[GGA-PBEsol] Sc3In2AlN6 in P3m1: density = 5.889 g/cm³, average nearest-neighbor distance = 2.217 Å, cell length a = 3.163 Å, c-axis length = 15.47 Å, avg. NN distance at the Al site (6 neighbors) = 2.135 Å
[GGA-PBE] GaAl2Sb2As in Imm2: density = 4.382 g/cm³, average nearest-neighbor distance = 2.562 Å, cell length a = 4.302 Å, cell length b = 12.87 Å, c-axis length = 6.055 Å, avg. NN distance at the Sb site (4 neighbors) = 2.683 Å
[r²SCAN] lanthanum hexaboride (LaB6) in Pm-3m: density = 4.726 g/cm³, average nearest-neighbor distance = 1.859 Å, cell length a = 4.152 Å, avg. NN distance at the La site (24 neighbors) = 3.051 Å [expt.: density 4.722 g/cm³ (X-ray density), a = 4.155 Å (294 K)]
[GGA-PBEsol] IrCuCd4Al2 intermetallic in R3m: density = 8.262 g/cm³, average nearest-neighbor distance = 2.633 Å, cell length a = 4.382 Å, c-axis length = 27.53 Å, avg. NN distance at the Cu site (6 neighbors) = 2.733 Å
[PBE+D3(BJ)] AlB3N3As in Pmm2: density = 2.087 g/cm³, average nearest-neighbor distance = 1.512 Å, cell length a = 2.593 Å, cell length b = 6.831 Å, c-axis length = 7.920 Å, average first-shell bond length around the As site = 2.105 Å
[GGA-PBEsol] HAlO2 in R3m: density = 3.209 g/cm³, average nearest-neighbor distance = 1.361 Å, cell length a = 2.858 Å, c-axis length = 13.16 Å, avg. NN distance at the Al site (6 neighbors) = 1.913 Å [expt.: HAlO2 (diaspore, α, Pnma): density 3400 kg/m³ (298 K)]
[GGA-PBE] W in P63/mmc: density = 18.50 g/cm³, average nearest-neighbor distance = 2.776 Å, cell length a = 2.776 Å, c-axis length = 4.946 Å, avg. NN distance at the W site (12 neighbors) = 2.862 Å [expt.: W (Im-3m): density 19.1 g/cm³ (given as specific gravity)]
[GGA-PBE] antiperovskite Ca3SnO in Pm-3m, +0.75% biaxial strain in the (001) plane: density = 3.699 g/cm³, average nearest-neighbor distance = 2.624 Å, d_min(O–first shell) = 2.409 Å, first-shell O bond distance (max.) = 2.437 Å, out-of-plane strain normal to (001) = -0.437 %
[GGA-PBEsol] Cu4NH in P-43m, +2.4% equibiaxial strain in (001): density = 6.985 g/cm³, average nearest-neighbor distance = 1.662 Å, d_min(N–first shell) = 1.841 Å, first-shell N bond distance (max.) = 1.841 Å, out-of-plane strain normal to (001) = -4.084 %
[GGA-PBE] Ru2Ir intermetallic in Immm: density = 15.56 g/cm³, average nearest-neighbor distance = 2.697 Å, cell length a = 2.705 Å, cell length b = 3.829 Å, c-axis length = 8.124 Å, avg. NN distance at the Ir site (12 neighbors) = 2.709 Å
[GGA-PBE] orthorhombic platinum monosilicide: density = 12.05 g/cm³, average nearest-neighbor distance = 2.437 Å, cell length a = 5.658 Å, cell length b = 3.636 Å, c-axis length = 5.978 Å, avg. NN distance at the Pt site (6 neighbors) = 2.543 Å [expt.: density 12.4 g/cm³ (300 K), a = 5.577, b = 3.587, c = 5.916 Å (diffraction, on the paper's own axes)]
[GGA-PBE] PdNiSn2 intermetallic in P21/m: density = 8.950 g/cm³, average nearest-neighbor distance = 2.607 Å, cell length a = 5.984 Å, cell length b = 3.915 Å, c-axis length = 6.375 Å, conventional unit cell angle β = 90.19 °
[GGA-PBE] Zn2ScAl3O8 in Cm: density = 4.326 g/cm³, average nearest-neighbor distance = 1.915 Å, cell length a = 17.08 Å, cell length b = 3.166 Å, c-axis length = 5.496 Å, conventional unit cell angle β = 96.36 °
[GGA-PBE] LaBiAl2O6 in I-42m: density = 7.461 g/cm³, average nearest-neighbor distance = 2.037 Å, cell length a = 5.371 Å, c-axis length = 7.683 Å, avg. NN distance at the Bi site (4 neighbors) = 2.475 Å
[GGA-PBE] cobalt ruthenium silicide CoRu3Si8 in Pm-3m: density = 5.553 g/cm³, average nearest-neighbor distance = 2.341 Å, cell length a = 5.598 Å, avg. NN distance at the Ru site (8 neighbors) = 2.469 Å
[PBE+D3(BJ)] Tl2Ga2SSe3 in P3m1: density = 6.408 g/cm³, average nearest-neighbor distance = 2.569 Å, cell length a = 3.902 Å, c-axis length = 16.06 Å, avg. NN distance at the Tl site (4 neighbors) = 2.675 Å